Simulation summary

LiSrGaN2 in No. 12 was studied in r²SCAN, where its formation energy from the elements equals -0.75 eV per atom.
In experiments on Ca3MgSi2O8 (P21/c), the volume is 11.68 Å³/atom (diffraction). merwinite (Ca3MgSi2O8) was studied in r²SCAN, where its cell volume per atom equals 11.7 Å3/atom.
Ti15VO24 in No. 1 was studied in r2SCAN+U, where its K0 equals 194 GPa.
the MnNi2 (116) surface in No. 141 was studied in r²SCAN, where its work function equals 4.57 eV.
Cd3Ga2Se6 in No. 146 was studied in r2SCAN+rVV10, where its magnetic moment equals 0.00 Bohr magnetons per atom.
YPt5Ga2 in No. 139 was studied in r²SCAN, where its formation energy from the elements equals -0.88 eV per atom.
Within HSE06, YAg3P2S8 in No. 15 is found to have a HSE06 Young's modulus of 31 GPa, a shear modulus of 11 GPa, a B of 35 GPa, a lowest shear modulus over all planes and directions of 5.7 GPa and a ratio of minimum linear compressibility to volume compressibility of 21.3 %.
CaNiGeN in No. 129 was studied in isotropic Eliashberg theory in r2SCAN, where its Tc (iso. Eliashberg, r2SCAN) equals 0.0 K.
yttrium aluminium monoclinic (Y4Al2O9) was studied in r²SCAN, where its magnetic moment equals 0.00 Bohr magnetons per atom.
the half-Heusler LiZnP (111) surface was studied in r2SCAN+rVV10 (remark: may be polar), where its specific surface energy equals 0.86 J m-2.
Within r2SCAN+rVV10, InSbSe2 in R-3m is found to have a formation energy from the elements of -0.32 eV per atom.
Within r²SCAN, the LiTl2GaF6 (111) surface in No. 225 is found to have an E_vac − E_VBM of 6.23 eV.
HfTi3N in Pmn21 was studied in r²SCAN, where its K0 equals 143 GPa.
Ba3Mo2O8 in C2/c was studied in HSE06, where its theoretical Eg (direct) equals 2.19 eV.
Within derived from the RPA on the volume (on r2SCAN's orbitals), TiVC2 in R-3m is found to have a theoretical density from the RPA equilibrium volume of 5.36 g/cm^3.
the Y5Al3C4 (10-2) surface in No. 12 was studied in r²SCAN, where its specific surface energy equals 1.25 J m-2.
Within r2SCAN+U, BaNiO2 in Cmcm is found to have a density of 6.03 g/cm^3 and a ΔE vs. competing phases of 22 meV per atom.
Within r²SCAN, DyZnAl in No. 194 is found to have a K0 of 77 GPa.
Within r²SCAN, SrCa(O2)2 in P4/mmm is found to have a formation energy from the elements of -2.05 eV per atom.
Within r2SCAN+U, BaNi4O8 in No. 166 is found to have a formation energy from the elements of -1.25 eV per atom.
Pt5InP in No. 123 was studied in HSE06, where its theoretical band gap equals 0.00 eV.
Within r²SCAN, CsYMnSe3 in Cmcm is found to have a magnetic moment of 0.00 Bohr magnetons per atom.
Within AFQMC on cohesion (against r2SCAN), AuPO4 in No. 15 is found to have an AFQMC correction to the cohesive energy of -0.10 eV per atom.
L10 PtZn was studied in r2SCAN+rVV10, where its theoretical band gap equals 0.00 eV.
Within r²SCAN, α-CsSO2F is found to have a cell volume per atom of 21.1 Å3/atom.
Within r2SCAN+rVV10, CuAu2VTe4 in No. 111 is found to have a density of 7.60 g/cm^3, a ΔE vs. competing phases of 64 meV per atom and an atomisation energy per atom of 3.53 eV per atom.
the CoAl2 (111) surface in No. 227 (spin-restricted) was studied in r²SCAN, where its work function equals 3.73 eV.
Within HSE06+D3, ordered CuGaTe1.5S0.5 in No. 5 is found to have a magnetic moment of 0.00 Bohr magnetons per atom.
FeZrF6 in No. 2 was studied in PBEsol+DMFT at 600 K, where its fraction of states at the poorer edge of the gap from a single magnetic species in dynamical mean-field theory equals 0.00 %.
NiThO3 in Pnma was studied in r2SCAN+U, where its cell volume per atom equals 12.2 Å3/atom.
chalcopyrite BeSnAs2 in No. 122 (wavelength: 589) was studied in HSE06 with independent particles, at long wavelengths, where its static refractive index (HSE06, independent-particle approximation) equals 3.20 and its Δn(ω→0) (IPA on HSE06 bands) equals 0.137.
In experiments on C (Fd-3m), the formation enthalpy is 1.897 kJ/mol, or 0.01966 eV/atom (diamond, 298 K, from graphite). Within r²SCAN, C in No. 227 is found to have a formation energy from the elements of 0.11 eV per atom.